Simulation summary

1. orthorhombic MgSiSb2(010) slab in Pna2_1, 13.5 Å thick: DFT-PBE electron affinity 4.08 eV
2. fergusonite lanthanum orthoniobate(010) slab in C2/c, 5.7 Å thick: DFT-PBEsol electron affinity 2.61 eV
3. CdSn2O3 in C2/m, (100) surface, 13.7 Å film: DFT (r2SCAN) electron affinity 2.78 eV
4. cubic zinc(II) sulfide(110) slab, 9.5 Å thick: PBEsol+D3 electron affinity 3.65 eV [measured: electron affinity 3.8 eV ((110) face, photoemission ionisation energy minus band gap)]